First-principles data

formula; space group; system; theory; remark; result; measured
auricupride (Cu₃Au); -; -; r2SCAN meta-GGA; -; formation energy per atom -0.04 eV per atom; formation enthalpy -29 kJ/mol (320 K)
double perovskite barium indium niobate; -; ion: H, by: interstitial, directions: 3; a search for hops corrected in HSE06 (with a learned potential, which alone relaxed some or all structures); -; 3D migration barrier of interstitial H (HSE06) 0.42 eV; -
ErAgSn; P6₃mc, #186; -; r2SCAN meta-GGA; -; "elastic shear modulus 46 GPa; E-modulus 116 GPa"; -
monoclinic iron(III) sulfate; -; -; r²SCAN+U; -; "elastic shear modulus 42 GPa; E-modulus 102 GPa"; -
monoclinic BaIrO3; C2/m; -; r2SCAN meta-GGA; the magnetic order is undecided; magnetic moment per atom 0.00 Bohr magnetons per atom; net moment 0.006 μB/atom (a weak ferromagnet's, saturated only at 20 T, at 5 K)
TiSn₂O₄; P4₂/mbc, #135; -; HSEsol; -; formation energy per atom -2.13 eV per atom; -
LaAg₅F₈; I4̄m2, #119; -; HSEsol; -; volume 15.0 Å³ per atom; -
Ir7WN16; P1; -; r2SCAN meta-GGA; -; "mass per unit volume 13.09 g cm⁻³; formation energy ΔEcp relative to the most competing phases 379 meV atom⁻¹; cohesive energy of the solid 5.30 eV per atom"; -
Pb4GeTe5; R-3m; (10-110) surface; band alignment in G0W0 (on r²SCAN's bands); the crystal distorts in a learned potential; "G₀W₀ ionisation potential (IP) 5.11 eV; electron affinity from one-shot GW 4.03 eV; G0W0 valence band offset Ev(Si) − Ev(material) for the most stable surface -0.83 eV; G₀W₀ limiting barrier height for carriers from silicon -0.83 eV; G0W0 conduction band offset at the most stable surface relative to silicon 0.58 eV"; -
DyAsTe; Pnma, #62; -; optB86b-vdW; -; formation energy per atom -1.24 eV per atom; -
Lu₂NiIn₂Sn₄; Cmmm, #65; (010) facet, ISPIN = 1; r2SCAN meta-GGA; -; surface energy γ 0.82 J/m²; -
AlV₃O₉; C2/c, #15; -; r²SCAN+rVV10; -; "elastic shear modulus 34 GPa; E-modulus 82 GPa"; -